DFT results

Zr2TiS6 (space group No. 12) / rev-vdW-DF2 / density 3.672 g/cm³ / mean distance to the nearest neighbour 2.489 Å / lattice constant a 13.09 Å / lattice constant b 3.573 Å / lattice constant c 8.452 Å / β of the conventional cell 104.8 °
TaVN2 (space group P4/mmm) / DFT-PBEsol (remark: not the ground state; doubtful) / density 11.18 g/cm³ / mean distance to the nearest neighbour 2.124 Å / lattice constant a 3.015 Å / lattice constant c 4.248 Å / mean distance from the V site to its 6 nearest neighbours 2.129 Å
La3Mg (space group Pm-3m) / DFT-PBEsol / density 5.774 g/cm³ / mean distance to the nearest neighbour 3.553 Å / lattice constant a 5.024 Å / mean distance from the Mg site to its 12 nearest neighbours 3.553 Å
CsCuCl3 (space group No. 194) / DFT-PBEsol / density 3.950 g/cm³ / mean distance to the nearest neighbour 2.638 Å / lattice constant a 7.077 Å / lattice constant c 5.869 Å / mean distance from the Cl site to its 2 nearest neighbours 2.412 Å; vs experimental value: a = 7.245, c = 6.15 Å (α, hexagonal perovskite, 466 K)
rutile FeF2 (space group No. 136) / DFT (r2SCAN) / density 4.334 g/cm³ / mean distance to the nearest neighbour 1.976 Å / lattice constant a 4.646 Å / lattice constant c 3.331 Å / mean distance from the Fe site to its 6 nearest neighbours 2.071 Å; vs experimental value: density 4.28 g/cm³ (rutile), a = 4.696, c = 3.308 Å (experiment column)
Pb2SnTiO6 (space group Fm-3m) / DFT-PBE / density 8.478 g/cm³ / mean distance to the nearest neighbour 2.162 Å / lattice constant a 8.095 Å / shortest distance from Pb to another atom 2.862 Å
Mg4Zn3O7 (space group No. 166), R-3m-type order, 29% pairs of dissimilar atoms / DFT-PBEsol / density 5.053 g/cm³ / mean distance to the nearest neighbour 2.110 Å / lattice constant a 3.000 Å / lattice constant c 51.27 Å
SbAs (space group P21/m) / DFT-PBEsol / density 6.260 g/cm³ / mean distance to the nearest neighbour 2.660 Å; vs experimental value: SbAs (allemontite, R-3m): density 6 g/cm³
LiPtIn2 (space group Fm-3m) / DFT-PBEsol (remark: doubtful) / density 10.41 g/cm³
orthorhombic LaInO3 / DFT-PBEsol / density 7.192 g/cm³ / mean distance to the nearest neighbour 2.206 Å / lattice constant a 5.946 Å / lattice constant b 8.219 Å / lattice constant c 5.701 Å / shortest distance from In to another atom 2.162 Å; vs experimental value: a = 5.941, b = 8.219, c = 5.725 Å (orthorhombic perovskite, single crystal, Pnma setting, on the paper's own axes)
Mo5B2Si (space group I4/mcm) / DFT (r2SCAN) / density 8.714 g/cm³ / mean distance to the nearest neighbour 2.296 Å / lattice constant a 6.029 Å / lattice constant c 11.10 Å / mean distance from the Mo site to its first shell of neighbours 2.507 Å; vs experimental value: density 8.8 g/cm³ (T2, tetragonal D8), a = 5.998, c = 11.027 Å (tetragonal)
MgHf2O5 (space group Cmcm) / DFT (r2SCAN) / density 7.315 g/cm³ / mean distance to the nearest neighbour 2.008 Å / lattice constant a 3.939 Å / lattice constant b 10.26 Å / lattice constant c 10.36 Å / mean distance from the Hf site to its 6 nearest neighbours 2.082 Å
Ta6GaPb (space group No. 200) / DFT-PBE / density 15.29 g/cm³ / mean distance to the nearest neighbour 2.692 Å / lattice constant a 5.290 Å / mean distance from the Ta site to its first shell of neighbours 2.603 Å
Mg4STe3 (space group P-4m2) / DFT-PBE / density 3.412 g/cm³ / mean distance to the nearest neighbour 2.698 Å / lattice constant a 4.478 Å / lattice constant c 12.43 Å / mean distance from the Mg site to its 4 nearest neighbours 2.731 Å
PtAgPb (space group Imma) / DFT (LDA) / density 14.74 g/cm³ / lattice constant a 5.532 Å / mean distance from the Ag site to its 12 nearest neighbours 2.971 Å
ReMoWSe9 (space group No. 156) / DFT (r2SCAN) / density 5.259 g/cm³ / mean distance to the nearest neighbour 2.291 Å / lattice constant a 6.894 Å / lattice constant c 9.027 Å / mean distance from the Se site to its 2 nearest neighbours 2.578 Å
ThGa2C (space group No. 166) / DFT (r2SCAN) / density 8.268 g/cm³ / mean distance to the nearest neighbour 2.112 Å / lattice constant a 8.351 Å / lattice constant c 11.48 Å / mean distance from the Ga site to its first shell of neighbours 1.856 Å
K2CdZnBi2 (space group No. 187) / DFT-PBEsol / density 5.370 g/cm³ / mean distance to the nearest neighbour 3.107 Å / lattice constant a 4.804 Å / lattice constant c 10.43 Å / mean distance from the Bi site to its 3 nearest neighbours 2.774 Å
SnZrWTe6 (space group No. 156) / rev-vdW-DF2 / density 7.387 g/cm³ / mean distance to the nearest neighbour 2.874 Å / lattice constant a 3.877 Å / lattice constant c 20.02 Å / mean distance from the Te site to its 3 nearest neighbours 2.875 Å
TaWSSe3 (space group No. 156) / rev-vdW-DF2 / density 8.493 g/cm³ / mean distance to the nearest neighbour 2.532 Å / lattice constant a 3.344 Å / lattice constant c 12.79 Å / mean distance from the Ta site to its 6 nearest neighbours 2.532 Å
YScN2 (space group No. 74) / DFT-PBEsol / density 5.257 g/cm³ / mean distance to the nearest neighbour 2.315 Å / lattice constant a 6.613 Å / lattice constant b 9.357 Å / lattice constant c 6.611 Å
La2CoO4 (space group No. 64), initial space group Cmc21 / DFT-PBEsol / density 7.358 g/cm³ / mean distance to the nearest neighbour 2.130 Å / lattice constant a 5.299 Å / lattice constant b 12.66 Å / lattice constant c 5.393 Å / shortest distance from Co to another atom 1.895 Å; vs experimental value: a = 3.896, c = 12.66 Å (distorted K2NiF4 type, pseudo-tetragonal cell, on the paper's own axes)
Sn2Pb4Se3Te3 (space group Cm) / DFT-PBEsol / density 7.730 g/cm³ / mean distance to the nearest neighbour 3.009 Å / lattice constant a 7.592 Å / lattice constant b 13.26 Å / lattice constant c 7.633 Å / β of the conventional cell 109.5 °
FePdB2 (space group Imma) / DFT-PBEsol / density 8.569 g/cm³ / mean distance to the nearest neighbour 1.991 Å / lattice constant a 2.990 Å / lattice constant b 3.162 Å / lattice constant c 15.08 Å / mean distance from the Pd site to its 7 nearest neighbours 2.271 Å
HfTiW2N4O4 (space group No. 8) / DFT-PBEsol / density 7.527 g/cm³ / mean distance to the nearest neighbour 1.905 Å / lattice constant a 12.90 Å / lattice constant b 3.853 Å / lattice constant c 6.649 Å / β of the conventional cell 107.6 °
Cu2NCl (space group No. 5) / DFT-PBEsol / density 4.587 g/cm³ / mean distance to the nearest neighbour 1.932 Å / lattice constant a 4.975 Å / lattice constant b 5.033 Å / lattice constant c 5.364 Å / β of the conventional cell 107.9 °
beta-quartz GeO2, at 8 gigapascals / DFT-PBEsol / density 3.851 g/cm³ / change in volume -8.450 %; vs experimental value: GeO2 (tetragonal, P42/mnm) at ambient pressure: density 6.3 g/cm³
rhombohedral double perovskite Ba2BiTaO6 / DFT-PBEsol / density 8.058 g/cm³ / mean distance to the nearest neighbour 2.174 Å / lattice constant a 6.088 Å / lattice constant c 14.65 Å / shortest distance from Bi to another atom 2.337 Å
Sn2InAl3O8 (space group No. 8) / DFT-PBEsol / density 4.942 g/cm³ / mean distance to the nearest neighbour 1.909 Å / lattice constant a 22.83 Å / lattice constant b 3.131 Å / lattice constant c 5.397 Å / β of the conventional cell 102.2 °
LiBiO3 (space group No. 148) / DFT-PBEsol / density 7.043 g/cm³ / mean distance to the nearest neighbour 2.098 Å / lattice constant a 5.467 Å / lattice constant c 14.43 Å / mean distance from the Bi site to its 6 nearest neighbours 2.130 Å
Co3In2 (space group No. 164) / DFT-PBE (remark: not the ground state) / density 8.390 g/cm³ / mean distance to the nearest neighbour 2.515 Å / lattice constant a 4.101 Å / lattice constant c 5.523 Å / mean distance from the Co site to its first shell of neighbours 2.659 Å
Ga2AlBi3 (space group No. 164) / DFT-PBEsol / density 8.835 g/cm³ / mean distance to the nearest neighbour 3.041 Å / lattice constant a 5.313 Å / lattice constant c 6.100 Å / mean distance from the Al site to its 8 nearest neighbours 3.112 Å